Simulation summary

SnCd3Se5 (C222, #21) by r2SCAN+rVV10, averaged at 300 K -> ⟨mh*⟩ 1.02 mₑ
GaBr2O6Cl (P21/m, #11) by r2SCAN (remark: without LO-TO splitting) -> ω_max(Γ) 848 cm⁻¹
BePbF4 (I41/a, #88), temperature: 300 by r2SCAN -> lattice thermal conductivity along the most conductive direction at 300 K (BTE, r2SCAN) 1.46 W/(m·K), average lattice thermal conductivity κL at 300 K without isotope scattering (Boltzmann transport equation, r2SCAN) 1.34 W/(m·K), relative weight of four-phonon processes in the scattering of heat-conducting phonons at 300 K (r2SCAN Boltzmann transport) 18 %, κ-weighted median phonon MFP (r2SCAN, BTE, 300 K) 2.6 nm
Zr2ScSe4 (Cmmm, #65) by r2SCAN -> heat of formation -1.63 eV/atom
Ca2LiNS (P4/mmm, #123), gap: own, wavelength: 589, thickness: 500 by r2SCAN -> theoretical offset of the absorption edge above Eg 0.18 eV, theoretical Kane energy at the minimum direct band gap 1.00 eV, real refractive index (589 nm) 2.51, birefringence value (Δn) at λ = 589 nm 0.207
Ruddlesden–Popper Sn2Ba3O7 by r2SCAN -> magnetic moment 0.00 Bohr magnetons per atom
Na2ZnSiO4 (Pc) by at 0 K, r2SCAN -> max. clamped EO coefficient rij 0.94 pm/V, largest n³r at constant strain 4.0 pm/V, clamped n³r/ε in the optimal direction (ε parallel to the applied field) 0.68 pm/V
Ca2TlAsTe4 (Cm, #8) by r2SCAN -> crystallographic density Dx 5.55 g/cc, energy relative to competing phases 30 meV per atom, crystal binding energy relative to isolated atoms 3.28 eV/atom
Al2BeTe4 (I-4, #82) by r2SCAN+rVV10 -> static dielectric constant ε0 9.2
Ga2BaCl4 (P4/mmm, #123) by r2SCAN+D3 -> magnetic moment 0.00 Bohr magnetons per atom
HfRb2Se3 (Cmcm, #63) by r2SCAN+rVV10 -> heat of formation -1.57 eV/atom
TaO2I (Cmcm, #63) by r2SCAN, of the electrons alone, at long wavelengths -> index of refraction 2.483, n_max − n_min 0.203
SiF2 (Pnma, #62) by r2SCAN+rVV10 -> magnetic moment 0.00 Bohr magnetons per atom
Ni2SrSi2 (I4/mmm, #139) by r2SCAN, from the optical spectrum -> plasma frequency of the conduction electrons 5.42 eV
TiCa2SiO6 (P21/c, #14) by r2SCAN -> position of the strongest Raman peak above 50 cm⁻¹ 867 cm⁻¹, scattering efficiency S of the strongest band at Raman shifts above 50 cm⁻¹ 307.0 10⁻⁹ per cm and steradian, total Raman efficiency S_tot for shifts above 50 cm⁻¹ without LO lines 825.9 10⁻⁹ per cm and steradian, area of the most intense Raman band as a percentage of the total spectral area 37 %, frequency of the highest optical mode at q = 0 neglecting LO–TO splitting 867 cm⁻¹
WNbLiO6 (R3, #146) by HSE06 -> V/N 11.8 Å³ per atom; vs lab value: WNbLiO6 (P-421m): volume = 11.29 Å³/atom (diffraction)
MoTi (Pm-3m, #221) by r2SCAN -> crystallographic density Dx 7.62 g/cc, energy relative to competing phases 109 meV per atom, crystal binding energy relative to isolated atoms 5.16 eV/atom, density of states at the Fermi level 1.81 per eV per atom
Hf2N2S (P-3m1, #164) by r2SCAN -> mh* along the heaviest direction 0.59 mₑ, hole density-of-states effective mass 0.47 mₑ, energy separation between the highest and second-highest valence bands at the VBM k-point 1.00 eV, minimum VB1–VB2 splitting over states near the VBM 0.89 eV
Ga2Ca2I (P63/mmc, #194) by r2SCAN+rVV10 -> heat of formation -0.99 eV/atom
NbTaSe (P4/nmm, #129) by r2SCAN+D4 -> ρλ along the worst axis 33.6 10⁻¹⁶ Ω m², mean in-plane plasma energy ħω_p 3.42 eV
AuCsSe3 (C2/c, #15) by r2SCAN+rVV10 -> theoretical bandgap energy 1.24 eV
Sn2BO3F (P321, #150) by r2SCAN+rVV10 -> crystallographic density Dx 5.53 g/cc, crystal binding energy relative to isolated atoms 5.26 eV/atom
Sn2Hg3K2F12 (C2/m, #12) by r2SCAN -> static dielectric constant ε0 11.5
Nb2PN (P63/mmc, #194) by PBEsol -> intrinsic resistivity at 300 K 61.3 uOhm cm